crystal & symmetry & case & method & remark & static permittivity & lab value \\
\hline
AlBa$_{2}$NbO$_{6}$ & Fm$\bar{3}$m & under uniaxial strain of +1.2% in the [111] direction & r2SCAN & - & 29.9 & - \\
CdZn3S2Se2 & Amm2 & - & PBEsol & doubtful & 10.1 & - \\
Ag$_{2}$Al$_{2}$S$_{3}$Se & C2 & - & PBEsol & - & 8.6 & - \\
pyrochlore Hf$_{2}$Lu$_{2}$O$_{7}$ & - & - & r²SCAN+D3(BJ)-ATM & - & 51.2 & - \\
Cl$_{3}$GeNa & R3c & (0001)-plane biaxial strain: +1.5% & r2SCAN & - & 4.6 & - \\
MgS & F$\bar{4}$3m & - & SOGGA11 & - & 6.7 & MgS (rock salt, Fm-3m): static permittivity = 11 \\
ZnAl2O4 spinel & Fd-3m & -1% biaxial strain in the (110) plane & r²SCAN+D3(BJ)-ATM & - & 8.3 & unstrained ZnAl2O4 (spinel, Fd-3m): static permittivity = 8.5 (ceramic, microwave frequency) \\
As$_{2}$Mg$_{2}$O$_{8}$Sr & R$\bar{3}$ & - & r²SCAN+D3(BJ) & - & 13.4 & - \\
BiI$_{6}$In$_{2}$Na & R3 & - & PBEsol & - & 14.2 & - \\
HfPb2O6 & P-31m & - & PBEsol & doubtful & 22.8 & - \\
BaI$_{2}$ & P$\bar{6}$2m & - & PBEsol & - & 12.6 & - \\
cubic AlN & F$\bar{4}$3m & - & r2SCAN & - & 8.0 & AlN (F-43m): static permittivity = 8.07 (film, from the ellipsometric dielectric function) \\
AsScSe$_{3}$ & P2$_{1}$/m & - & PBEsol & doubtful & 54.2 & - \\
CdHgMgSe$_{4}$Zn & I$\bar{4}$ & - & r2SCAN & doubtful & 11.3 & - \\
Ba$_{4}$PoTe$_{3}$ & Pm$\bar{3}$m & +2.4% biaxial strain in (001), no Poisson relaxation & r2SCAN & - & 13.0 & - \\
HgO$_{6}$Ti$_{2}$Zn & R3 & - & PBEsol & - & 30.2 & - \\